Computed values

BaLa5Bi6 (C2/m) by r2SCAN, with independent particles -> imaginary refractive index k of the film at 193 nm 2.22, index of refraction of the film at 193 nm 1.15, layer thickness d (OD = 3, λ = 193 nm) 50 nm
Ga2Sn2S5 (Pna21) by r2SCAN -> cell volume per atom 24.2 Å³ per atom [measured: volume = 23.33 Å³/atom (diffraction)]
Mn5Fe5Si6 (Amm2) by r2SCAN -> net magnetic moment μ 1.52 Bohr magnetons per atom
Ta6W3Re (P21/m) by r2SCAN -> cell volume per atom 16.9 Å³ per atom
Mg2OS (Pmmn) by HSE06 with spin-orbit coupling -> electron density-of-states effective mass on the n side 0.55 m₀, calculated smallest vertical gap relative to the band gap Eg 0.01 eV
MnFeGa (P4/nmm), double counting: fixed, bands: r2scan, kelvin: 600, wavelength: 5000 by r2SCAN+DMFT at 600 K with a fixed double counting -> paramagnetic gap from the DMFT optics calculation 0.0 eV, R(5000 nm) from DMFT 81 %, DMFT-calculated linear absorption coefficient for 5000 nm light 23.8 per μm, optical spectral weight ratio SW_DMFT/SW_band (0.5 eV cutoff) 93 %, α_sol (flat surface, DMFT) 42.6 %, visible light transmittance of a 10 nm metal film (DMFT) 23 %
Zn3PBr2Cl (Pm) by HSEsol -> static k value 7.6
Sc4Bi3Te (Cmmm) by r2SCAN -> shear modulus of elasticity 38 GPa, Young's modulus (Y) 96 GPa
La3As2Cl (Immm) by r2SCAN with the coupling to phonons -> Sommerfeld coefficient γ (r2SCAN, SOC-corrected where applicable) 8.55 mJ/(mol K²)
Sm2Cu2Cd (P4/mbm) by r2SCAN -> line resistivity at 8 nm linewidth and 300 K (square cross-section, r2SCAN with any spin-orbit coupling correction) 56.1 μΩ·cm, electron mean free time in the Drude model at 300 K 5.91 fs, phonon contribution to the resistivity at 77 K from Ziman's formula with the r2SCAN functional and any spin-orbit coupling (SOC) correction 10.71 μΩ·cm, r2SCAN plasma frequency 4.05 eV, r2SCAN phonon-limited temperature coefficient of resistivity α at 300 K with any correction for spin-orbit coupling 0.343 % per K, resistivity anisotropy ρ_max/ρ_min (r2SCAN, with any spin-orbit correction) 1.07
HfW7 (P4/mmm) by linear response in r2SCAN -> electron-phonon coupling constant 0.20
NaMnTiTe4 (Pm) by r2SCAN -> cell volume per atom 30.3 Å³ per atom
RbTlO2 (R-3m) by r2SCAN -> calculated bandgap energy 1.29 eV
NaVO2(SeO4)·H2O (P21/c), (010) facet by r2SCAN -> surface energy γ 0.28 J/m²
Hf3SiO (Cmcm) by r2SCAN -> shear modulus of elasticity 101 GPa, Young's modulus (Y) 253 GPa
C14 TiZn2 by r2SCAN -> cell volume per atom 14.8 Å³ per atom [measured: volume = 15.19 Å³/atom (diffraction)]